Simulation summary

Task: estimate the PBE0@PBE result for ZrSiC2 (P3m1).
Answer: calculated band gap 1.98 eV

Task: estimate the HSE06 result for a (11-20)-oriented Al2NP surface (No. 156) (7.0 Å film).
Answer: calculated band gap 2.40 eV

Q: What does HSE06 give for CdZnTe2 (No. 122)?
A: The calculated band gap is 1.88 eV.

Q: What does r2SCAN+D4 give for a (0 1 0)-oriented In2GaSb2As surface (No. 44) (13.3 Å film)?
A: The calculated band gap is 0.28 eV.

Measurements on WS2 (P63/mmc) find an optical gap of 1.98 eV (nanostructure, 1 layer, room-temperature photoluminescence).
Q: What does HSE06@PBE give for a two-dimensional structure of 2H-WS2 (No. 194) (5 layers)?
A: The calculated band gap is 1.59 eV.

In experiments on Si0.5Ge0.5 (alloy, amorphous), the optical gap is 1.45 eV (film, hydrogenated a-Si,Ge:H, about 50 at.% Ge, glow discharge, Tauc plot).
Task: estimate the revTPSS result for a (1 1 0)-oriented zinc blende SiGe surface (7.9 Å film, hydrogen-capped).
Answer: calculated band gap 1.25 eV

Q: What does r²SCAN give for MgSc2Ga2 (No. 127)?
A: The calculated band gap is 0.00 eV.

In experiments on Al2Se3 (Cc), the band gap is 3.1 eV (α, monoclinic).
Task: estimate the PBE0@PBE result for Al2Se3 (No. 9).
Answer: calculated band gap 3.59 eV

Task: estimate the HSEsol result for a two-dimensional structure of HfZrS2TeSe (remark: doubtful: the step to a band edge, which was taken from another method's bands, may not hold here).
Answer: calculated band gap 0.00 eV

Experiment gives bulk Sb2Se3 (Pnma) a band gap of 1.15 eV.
Task: estimate the PBE+D3 result for a two-dimensional structure of Sb2Se3 (No. 62) (2 layers).
Answer: calculated band gap 0.76 eV

Task: estimate the HSE06@PBE result for Al2PCl (No. 31).
Answer: calculated band gap 1.27 eV

Q: What does PBEsol give for a (001) film of Fe (about 14 Å thick) (remark: doubtful)?
A: The calculated band gap is 0.00 eV.

Task: estimate the r²SCAN result for TaSnSe4 (No. 10).
Answer: calculated band gap 0.00 eV

Task: estimate the PBE result for a (1 0 0)-oriented SrZnNF surface (No. 129) (7.3 Å film).
Answer: calculated band gap 1.05 eV

Task: estimate the optB88-vdW result for a sheet of Fe2PAsSe6 (Cm) (1 layer).
Answer: calculated band gap 0.17 eV

Q: What does LDA give for a two-dimensional structure of BiSbTe3 (No. 12) (1 layer)?
A: The calculated band gap is 0.81 eV.